Simulation summary

Cu2CdSiS4 (space group Pmn2_1) was studied in DFT (PBEsol), where its formation energy equals -0.5 eV per atom.
Within HSE06+D3, Fe3Al2Si4 (space group Cmcm) is found to have a volume of 12 Å³ per atom. When Fe3Al2Si4 (Cmcm) is measured, the volume is 12.81 Å³/atom (293 K, diffraction).
pyrite-type silicon diphosphide (space group Pa-3) was studied in rVV10, where its formation energy equals -0.1 eV per atom.
rocksalt sodium chloride was studied in r2SCAN+rVV10, where its lattice constant a equals 5.567 Å. As measured, it has a = 5.6 Å (rocksalt (B1), possibly corrected for zero-point motion).
Within HSE06, corrected for spin-orbit coupling, Pb2Nb2O3(SeO3)4 (space group C2/c) is found to have a formation energy of -1.4 eV per atom.
Within r2SCAN+D3, monoclinic copper germanium sulfide (space group Cc) is found to have a bulk modulus of 86 GPa.
RbCuZrS3 (space group Cmcm) (on the r2SCAN structure) was studied in an optimally tuned hybrid with spin-orbit coupling, where its calculated band gap equals 1.8 eV. Experimentally, it has a band gap of 1.44 eV (diffuse reflectance).
Heusler Pd2HfGa was studied in MS2, where its net magnetic moment equals 0.0 μB per atom.